First-principles data

V3Zn6Al2Ga (C2/m, monoclinic) | PET-OMat-S (machine-learned potential) (remark: without LO-TO splitting) | top zone-centre optical mode 322 1/cm
Li2PbSSe2 (Cmc21, orthorhombic) | DFT-PBEsol (remark: without LO-TO splitting) | top zone-centre optical mode 351 1/cm
MgLaCoAl2 (P4/mmm, tetragonal) | DFT-PBEsol (remark: without LO-TO splitting) | top zone-centre optical mode 442 1/cm
NbMoRhAl5 (Pmm2, orthorhombic) | DFT-PBEsol (remark: without LO-TO splitting) | top zone-centre optical mode 389 1/cm
Li2YO6I (R-3, rhombohedral), at 4 GPa | DFT-r2SCAN (remark: without LO-TO splitting) | top zone-centre optical mode 783 1/cm
KRbLaSbSe4 (P2/m, monoclinic) | DFT-PBEsol (remark: without LO-TO splitting) | top zone-centre optical mode 175 1/cm
AgHg2ScSe4 (I-42m, tetragonal) | DFT-r2SCAN (remark: without LO-TO splitting) | top zone-centre optical mode 265 1/cm
Cr3N (P6322, hexagonal) | DFT-r2SCAN (remark: without LO-TO splitting) | top zone-centre optical mode 673 1/cm
ordered Ge0.5Sn0.5S1.5Te0.5 (P3m1, trigonal) | DFT (LDA) (remark: without LO-TO splitting) | top zone-centre optical mode 342 1/cm
ordered BeSnP0.5As1.5 (C2, monoclinic), biaxially strained by +1.5% in the (001) plane | DFT-HSE06 (remark: without LO-TO splitting) | top zone-centre optical mode 528 1/cm
HfSiO4 (I41/amd) | DFT-PBEsol (remark: without LO-TO splitting) | top zone-centre optical mode 1017 1/cm; vs experimental value: highest zone-centre phonon 1018 cm⁻¹ (Raman spectroscopy)
Ba2LaNbO6 (C2/m, monoclinic) | r2SCAN+D3(BJ) (remark: without LO-TO splitting) | top zone-centre optical mode 771 1/cm